- GaAl3N4 in P3m1, +1.6% uniaxial strain along [0001]: GW (G₀W₀@PBE) computed band gap 4.64 eV [observed: Al0.75Ga0.25N (alloy, wurtzite, P63mc): band gap 5.25 eV (film, 300 K, deep-UV photoluminescence)]
- Al₂TaNbO₈ in Cm, monoclinic, [100] axis strained uniaxially by +2%: PET-MAD-S 1.6 (machine-learned potential) volume 12.0 Å³ per atom
- MgZn₃O₄ in P3m1, trigonal, under uniaxial strain of +4.5% in the [0001] direction, other dimensions fixed: DFT (PBEsol) mean distance to the nearest neighbour 2.000 Å, shortest distance from O to its first shell of neighbours 1.986 Å, longest distance from O to its first shell of neighbours 2.030 Å
- MgNb2Se6 in P42/mnm: DFT (PBE) volume 24.8 Å³ per atom
- RhCo₃ in Cmmm, orthorhombic, under +4.5% shear between [001] and [010]: DFT (PBE) density of states within about 0.2 eV of the Fermi level 1.312 states/eV per atom, spin polarisation near the Fermi level -50.35 %, largest spin moment on one atom 1.798 μB, energy relative to the unstrained cell 10.64 meV/atom, shear stress 6.421 GPa
- antifluorite Li2S in Fm-3m: PBE+D3(BJ) mean electron mass 0.39 electron masses
- FeCoPdNi in Pmmm, orthorhombic, [100] axis strained uniaxially by -3%: MACE-MPA-0 (machine-learned potential) volume 12.5 Å³ per atom
- LiBiSn₂O₆ in P4/mmm, tetragonal: DFT (PBE) energy of formation -1.34 eV per atom
- fluorite cerium(IV) oxide: DFT-LDA (remark: doubtful) mean electron mass 3.19 electron masses
- PtSSe in C2/m, monoclinic, +4.5% isotropic strain within the (010) plane: PBE+D3(BJ) (remark: doubtful) density of states within about 0.2 eV of the Fermi level 0.125 states/eV per atom
- InGa₃Al₂P₂As₄ in P1, triclinic, [100] axis strained uniaxially by +1%: PET-OMat-S (machine-learned potential) energy relative to the unstrained cell 0.652 meV/atom, uniaxial stress, positive in tension 0.935 GPa
- rutile titania in P4₂/mnm, tetragonal, under 7.5 GPa: DFT (PBE) lowest optical phonon at the zone centre (negative if imaginary) 89.43 cm⁻¹, mean electronic relative permittivity 7.891, long-wavelength refractive index (mean over directions) 2.809 [observed: TiO2 (rutile, P42/mnm) at ambient pressure: electronic permittivity 7 (single crystal, direction not clearly stated), refractive index 2.72]
- Hg₂SSe in P3m1, trigonal, +2.4% isotropic strain within the (0001) plane: Stillinger-Weber (force field) energy relative to the unstrained cell 9.131 meV/atom, mean in-plane stress, positive in tension 2.253 GPa
- Co2Pd in Immm, +3% biaxial strain in the (001) plane: DFT (PBE) computed band gap 0.00 eV
- scheelite zirconium orthogermanate, [001] axis strained uniaxially by +0.75%: DFT (PBEsol) energy relative to the unstrained cell 0.376 meV/atom, uniaxial stress, positive in tension 1.891 GPa
- Ga₅AlSb₆ in P3m1, trigonal: r2SCAN+rVV10 (remark: doubtful: it includes the strain energy of another functional's geometry) energy of formation -0.19 eV per atom
- ScIrSi₃ in I4mm, tetragonal: DFT (PBEsol) volume 16.1 Å³ per atom
- In₂GaAlP₄ in P-42m, tetragonal: DFT (PBE) elastic constant C33 104.1 GPa, elastic constant C44 49.94 GPa, Poisson's ratio (Hill average) 0.263, Vickers hardness (empirical estimate) 5.846 GPa, longitudinal speed of sound in a polycrystal 5.503 km/s, transverse speed of sound in a polycrystal 3.119 km/s
- Al₆Sb₅As in Pm, monoclinic, [100] axis strained uniaxially by +1.5%: DFT-LDA hole mass (harmonic mean over directions) 0.171 m_e
- Gd₂Ir₅NiC₂ in P4/mbm, tetragonal: PBE+U volume 14.3 Å³ per atom
- cubic Laves phase NaPt₂, under 2.5 GPa: optB88-vdW volume 17.8 Å³ per atom [observed: NaPt2 (Fd-3m) at ambient pressure: volume 17.45 Å³/atom (diffraction)]
- Sn3SeTe2 in P-3m1: DFT (PBE) lowest optical phonon at the zone centre (negative if imaginary) -25.95 cm⁻¹
- PtNiGeSi in P21/m, +3% uniaxial strain along [010]: r2SCAN meta-GGA density of states within about 0.2 eV of the Fermi level 0.356 states/eV per atom, energy relative to the unstrained cell 4.736 meV/atom, uniaxial stress, positive in tension 3.617 GPa
- HfGeO₄ (hafnium germanate) in Pnc2, orthorhombic: SevenNet-0 (machine-learned potential) energy of formation -2.57 eV per atom